Simulation summary

## tungsten molybdenum nitride W₄MoN₅ in P6̄m2, uniaxial strain ∥ [0001]: -1%
DFT-r2SCAN results
cell volume per atom: 10 Å^3/atom

## SnZrGe₂Si₂N₈ in Pm, (010) in-plane biaxial strain of -3%
PET-OMAD-S (machine-learned potential) results
cell volume per atom: 12 Å^3/atom

## ZrSiGe₂ in P3m1
PET-OMat-S (machine-learned potential) results
cell volume per atom: 21 Å^3/atom

## indium gallium oxide InGa₃O₆ in Cm, at a pressure of 3 GPa
PET-OMAD-S (machine-learned potential) results
cell volume per atom: 11 Å^3/atom

## zinc magnesium bromide Zn₂MgBr₆ in P3̄m1
DFT-PBE results
cell volume per atom: 32 Å^3/atom

## Cu in Fm-3m, at 8 GPa
r2SCAN+D3(BJ) results
cell volume per atom: 11 Å^3/atom
experiment: Cu (Fm-3m) at ambient pressure: volume = 11.81 Å³/atom (diffraction)

## LaBi2Pb in P4/mmm
PET-OMat-S (machine-learned potential) results
cell volume per atom: 31 Å^3/atom

## intermetallic NbW₂Mo in Pm, uniaxial strain ∥ [100]: +1.5%
PET-MAD-S 1.6 (machine-learned potential) results
cell volume per atom: 16 Å^3/atom

## lead tin antimonide PbSnSb₂ in R3m
MACE-MPA-0 (machine-learned potential) results
cell volume per atom: 32 Å^3/atom

## Na2CO3 in C2/m, -1.5% biaxial strain in the (001) plane
DFT-PBEsol results
cell volume per atom: 11 Å^3/atom
experiment: unstrained Na2CO3 (C2/m): volume = 11.52 Å³/atom (diffraction)

## Ti2SeTe3 in P3m1
rev-vdW-DF2 results
cell volume per atom: 26 Å^3/atom

## Zn₅S₃Se₂ in R3m
DFT-PBE results
cell volume per atom: 22 Å^3/atom

## W2Se3Te in P3m1, +1% biaxial strain in the (0001) plane
rev-vdW-DF2 results
cell volume per atom: 22 Å^3/atom

## Sr₂CuTeO₆ in Fm3̄m
MACE-MPA-0 (machine-learned potential) results
cell volume per atom: 13 Å^3/atom
experiment: Sr2CuTeO6 (I4/m): volume = 12.49 Å³/atom (diffraction)

## LaMn2PbO6 in R32
PBE+U results
cell volume per atom: 12 Å^3/atom

## yttrium manganese oxide Y₃MnO₆ in Cmc2₁
PBE+U results
cell volume per atom: 13 Å^3/atom

## barium zirconium lead oxide Ba₂ZrPbO₆ in P4/mmm, uniaxial strain ∥ [001]: +1%
DFT-PBEsol results
cell volume per atom: 15 Å^3/atom

## scandium indium gallium nitride ScIn₂GaN₄ in P3m1, (0001) in-plane biaxial strain of +1.2%
CHGNet 0.3.0 (machine-learned potential) results
cell volume per atom: 15 Å^3/atom

## Fe2Ru3Ni3 in Pmmm
DFT-PBEsol results
cell volume per atom: 12 Å^3/atom

## pyrite IrO₂
DFT-PBEsol results
cell volume per atom: 10 Å^3/atom
experiment: IrO2 (P42/mnm): volume = 10.68 Å³/atom (diffraction)

## thallium barium copper oxide Tl₂Ba₂CuO₆ in I4/mmm, (100) in-plane biaxial strain of +3%
DFT (LDA) results
cell volume per atom: 16 Å^3/atom
experiment: unstrained Tl2Ba2CuO6 (Cmce): volume = 15.87 Å³/atom (diffraction)

## Cu2Te in Imm2
DFT-PBE results
cell volume per atom: 22 Å^3/atom

## Ta2Nb3As5 in R-3m
DFT-PBEsol results
cell volume per atom: 18 Å^3/atom

## AgGaTe2 in I-42d
DFT-r2SCAN results
cell volume per atom: 31 Å^3/atom
experiment: volume = 29.51 Å³/atom (diffraction)